DFT results

Within PET-OMat-S (machine-learned potential), NbHf3O8 (P-4m2) is found to have a volume of 11.2 Å^3/atom.
Within CHGNet 0.3.0 (machine-learned potential), NbNi2 (P63/mmc) (-3% biaxial strain in the (0001) plane) is found to have a volume of 12.8 Å^3/atom.
Within PBEsol, C40 NbSi2 is found to have a volume of 14.4 Å^3/atom. Measurements on it find a volume of 14.60 Å³/atom (diffraction).
Within r2SCAN, Cs4SrCaMg2Bi4 (Ama2) is found to have a volume of 43.3 Å^3/atom.
Nb4Ta5 (Fmmm) (under uniaxial strain of -1.5% in the [010] direction) was studied in HSE06, where its volume equals 17.9 Å^3/atom.
Tb2Ba3O5Cl2 (I4/mmm) ((110)-plane biaxial strain: +2.4%) was studied in SevenNet-l3i5 (machine-learned potential), where its volume equals 21.9 Å^3/atom.
Within SevenNet-0 (machine-learned potential), Sc4As2Se3 (C2/m) is found to have a volume of 22.8 Å^3/atom.
EuGe2-type BaSi2 was studied in WC, where its volume equals 24.9 Å^3/atom. In experiments on BaSi2 (P-3m1), the volume is 25.20 Å³/atom (diffraction).
Within mBEEF, GaAlNb6 (Pm-3) is found to have a volume of 16.9 Å^3/atom.
Zn2Pu (Fd-3m) was studied in PBEsol, where its volume equals 17.8 Å^3/atom. Experimentally, Zn2Pu (Fd-3m) has a volume of 19.47 Å³/atom (diffraction).
Within MACE-MPA-0 (machine-learned potential), CaAg2GeSSe3 (P1) is found to have a volume of 24.8 Å^3/atom.
BiInSe2 (Pm) was studied in r2SCAN, where its volume equals 28.0 Å^3/atom.
Within PBEsol, CaC2 (I4/mmm) (P = 2 GPa) is found to have a volume of 15.0 Å^3/atom. Experimentally, CaC2 (P-1) at ambient pressure has a volume of 16.32 Å³/atom (diffraction).
Zr2RuGe2 (P4/mbm) (+1% uniaxial strain along [110]) was studied in r2SCAN, where its volume equals 17.6 Å^3/atom.
HfCrNb2C4 (C2/m) (spins alternating (001) planes) was studied in PBEsol, where its volume equals 10.7 Å^3/atom.
Within r2SCAN, AlCuSTe (P1) is found to have a volume of 22.7 Å^3/atom.
Within LDA, MoTi2N3 (Immm) (P = 12 GPa) is found to have a volume of 9.0 Å^3/atom.
Within r2SCAN+rVV10, PbS (P63mc) (-1% biaxial strain in the (0001) plane) is found to have a volume of 29.3 Å^3/atom. In experiments on unstrained PbS (Fm-3m), the volume is 26.06 Å³/atom (250 K, diffraction).
Within optB88-vdW, TlNiGaF6 (P312) is found to have a volume of 15.8 Å^3/atom.
LiVPtCd (F-43m) was studied in HSE12+SOC, where its volume equals 14.8 Å^3/atom.
BiAgTe2 (R-3m) (input structure in space group P-3m1) was studied in MS0, where its volume equals 28.3 Å^3/atom. When BiAgTe2 (P-3m1) is measured, the volume is 29.89 Å³/atom (diffraction).
SnGa2MgO6 (P-3m1) was studied in r2SCAN+D3(BJ), where its volume equals 11.5 Å^3/atom.
Within r2SCAN+rVV10, CF3I (Cmce) (P = 1.5 GPa) is found to have a volume of 17.5 Å^3/atom.
stannite-type InMn2CuSe4 (I-42m) was studied in MACE-MPA-0 (machine-learned potential), where its volume equals 25.6 Å^3/atom.
rhombohedral CrLaO3 was studied in PBEsol, where its volume equals 11.4 Å^3/atom. Measurements on it find a volume of 11.79 Å³/atom (diffraction).
Within PBEsol, SrCaIrGaO6 (Cm) (-2% uniaxial strain along [001]) is found to have a volume of 11.5 Å^3/atom.
Within r2SCAN, CdCaPH (P6_3mc) ((0001)-plane biaxial strain: +1%) is found to have a volume of 19.3 Å^3/atom.
Within PET-OMat-S (machine-learned potential), Ti5Co (Cmmm) is found to have a volume of 15.8 Å^3/atom.
Within mBEEF, antiperovskite InTi3N is found to have a volume of 14.5 Å^3/atom.
Within r2SCAN, BiTe (Fm-3m) is found to have a volume of 33.7 Å^3/atom. Experiment gives it a volume of 33.85 Å³/atom (diffraction).
Sc2NiGa (P4/mmm) was studied in MACE-MPA-0 (machine-learned potential), where its volume equals 17.4 Å^3/atom.
Within PET-MAD-S 1.6 (machine-learned potential), ScTi5N6 (C2/m) is found to have a volume of 9.8 Å^3/atom.